Simulation summary

When ZnSiN2 (R3m) is calculated with LDA (VWN), the conduction-band effective mass is 0.22 m0. When AgLi (P4/mmm, #123) is calculated with PBE, the theoretical E_gap is 0.00 eV. We ran r2SCAN on W2IrPt (Pmm2) (+2% uniaxial strain along [010]) and found that its cell length a is 2.749 Å, its cell length b is 4.560 Å, its c-axis length is 4.869 Å, its density is 20.54 g/cc, its average nearest-neighbor distance is 2.749 Å and its minimum distance from Ir to its nearest neighbors is 2.749 Å. We ran PBE+D3(BJ) on In8TeSSe6 (Cm, #8) ((100)-plane biaxial strain: -1.6%) and found that its theoretical E_gap is 0.59 eV. When tetragonal BaNi2As2 (I4/mmm) (at 1.5 GPa) is calculated with MACE-MPA-0 (machine-learned potential), the mean atomic volume is 19.7 Å³/atom. When ScBN2 (P-6m2, #187) (in the AlBN2 lattice) is calculated with vdW-DF (remark: doubtful), the DOS within ~0.2 eV of EF is 0.131 states/eV per atom. We ran PBE on indium antimonide (Pmmn, #59) and found that its longest Sb bond length in the first coordination shell is 3.267 Å. When NiSc (Pm-3m) (+3% biaxial strain in the (001) plane) is calculated with PBEsol, the mean atomic volume is 15.7 Å³/atom. In experiments on unstrained NiSc (Pm-3m), the volume is 15.94 Å³/atom (diffraction). We ran PET-OMat-S (machine-learned potential) on titanium trialuminide (P4/mmm, #123) and found that its lowest zone-center optical phonon frequency (negative if imaginary) is 79.37 cm^-1. We ran PET-OMat-S (machine-learned potential) on Hf4ZrTa5Si6 (P3) and found that its mean atomic volume is 17.4 Å³/atom. We ran LDA (VWN) on RuCoPtAg (Pmmm) and found that its magnetic moment per atom is 0.69 μ_B/atom. When In2PI (R3m, #160) is calculated with PET-OMAD-S+D3(BJ) (machine-learned potential), the formation energy from the elements is -0.12 eV atom⁻¹. When cubic molybdenum trioxide is calculated with LAK, the mean atomic volume is 13.8 Å³/atom. Experiment gives MoO3 (Pnma) a volume of 12.69 Å³/atom (diffraction). When Cs2Tl2Br3Cl3 (Fmm2, #42) ([010] axis strained by +1.6%, remaining dimensions unchanged) is calculated with r2SCAN, the total energy per atom referenced to zero strain is 0.820 meV/atom and the longitudinal stress in uniaxial tension (+) or compression (−) is 0.537 GPa. When a nanosheet of lithium bromide is calculated with PBE+D4, the theoretical E_gap is 5.41 eV. We ran PBE on NiFe (Cm, #8) ((001)-plane biaxial strain: -2%) and found that its DOS within ~0.2 eV of EF is 0.814 states/eV per atom, its electron spin polarization in an energy window around EF is -58.93 %, its largest local spin magnetic moment μ_spin is 2.680 Bohr magnetons, its total energy per atom referenced to zero strain is 7.763 meV/atom and its average of the two in-plane principal stresses (tension taken as positive) is -5.367 GPa. As measured, unstrained NiFe (alloy, Fm-3m) has an ordered moment of 2.6 μB (for Fe, neutron diffuse scattering). We ran PBEsol on ordered CoGe0.5Si0.5 (P2_1, #4) (uniaxial strain ∥ [010]: +1%) and found that its theoretical E_gap is 0.00 eV. When Cd2ZnTe3 (Cm, #8) (Cm ordering) is calculated with bond-order (force field), the mean atomic volume is 31.7 Å³/atom. When Al4GaP4Sb (Cm, #8) ((001)-plane biaxial strain: -4.5%) is calculated with mBJ, the theoretical smallest direct gap is 1.066 eV. We ran HSE06@PBE on a nanosheet of In4SSe2Te3 (remark: doubtful) and found that its ionization potential (IP) is 4.91 eV. We ran PBE on TaNb5N6 (R32, #155) (at p = 9 GPa) and found that its cell length a is 5.075 Å, its c-axis length is 17.17 Å, its density is 9.489 g/cc, its average nearest-neighbor distance is 2.209 Å, its minimum distance from Nb to its nearest neighbors is 2.212 Å and its longest Nb bond length in the first coordination shell is 2.222 Å. We ran PBE on ordered HfGe0.5Sn0.5 (P3m1, #156) and found that its density is 8.760 g/cc, its average nearest-neighbor distance is 2.860 Å, its cell length a is 4.358 Å, its c-axis length is 12.64 Å and its average nearest-neighbor distance at the 4-coordinate Hf site is 2.889 Å. When Sn2PbSi5 (Cm, #8) is calculated with PBE, the formation energy from the elements is 0.24 eV atom⁻¹. When AgNi (P3m1, #156) is calculated with WC, the magnetic moment per atom is 0.26 μ_B/atom. When Ca4AlGa3Si4H4 (P3m1, #156) is calculated with MACE-MPA-0 (machine-learned potential), the lowest zone-center optical phonon frequency (negative if imaginary) is 84.63 cm^-1. We ran PBE+D3(BJ) on CdI2-type magnesium bromide and found that its cell length a is 3.814 Å, its c-axis length is 6.263 Å, its density is 3.875 g/cc, its average nearest-neighbor distance is 2.670 Å, its minimum distance from Br to its nearest neighbors is 2.670 Å and its longest Br bond length in the first coordination shell is 2.670 Å. When it is measured, a = 3.822, c = 6.269 Å (hexagonal) and the density is 3.72 g/cm³ (given as specific gravity). We ran r2SCAN on ZrAl (P4/mmm, #123) and found that its DOS within ~0.2 eV of EF is 0.679 states/eV per atom and its mean Fermi velocity ⟨vF⟩ is 5.262 10⁵ m/s. When Cu4In3GaO8 (P2/m) is calculated with PBEsol, the mean atomic volume is 13.0 Å³/atom. When Ta2NbP3 (Ima2, #46) is calculated with WC, the formation energy from the elements is -0.44 eV atom⁻¹. When FeCoMn2B4 (Pm, #6) is calculated with LDA, the theoretical E_gap is 0.00 eV. When TiV3O8 (Cm, #8) (-3.6% biaxial strain parallel to (001), zero out-of-plane strain) is calculated with r2SCAN, the average nearest-neighbor distance is 1.778 Å, the minimum distance from V to its nearest neighbors is 1.663 Å and the longest V bond length in the first coordination shell is 2.033 Å. When In2Al5BN8 (P3m1, #156) (at p = 1.5 GPa) is calculated with PBE, the theoretical smallest direct gap is 0.927 eV.